Simulation summary

A15 SbTi₃ | DFT (PBEsol) | volume 17.1 Å³ per atom [lab value: volume 17.76 Å³/atom (diffraction)]
CdTe (cadmium telluride), -0.5% (110) biaxial strain | PET-OMAD-S (machine-learned potential) | volume 34.1 Å³ per atom [lab value: unstrained CdTe (F-43m): volume 34.01 Å³/atom (diffraction)]
GaSb (gallium antimonide), +2% (001) biaxial strain | PBE+SOC | volume 30.7 Å³ per atom
2H-SiC [P63mc], at 5 GPa | optB88-vdW | volume 10.3 Å³ per atom [lab value: SiC (P63mc) at ambient pressure: volume 10.34 Å³/atom (diffraction)]
CuWMoAl [F-43m] | DFT-LDA | volume 14.1 Å³ per atom
Co₂ScSi₂ [No. 139] | DFT (PBEsol) | volume 13.3 Å³ per atom
AgAl₄ [No. 87] | MACE-MPA-0 (machine-learned potential) | volume 16.8 Å³ per atom
Zn2STe [P-4m2] | PW91 | volume 25.1 Å³ per atom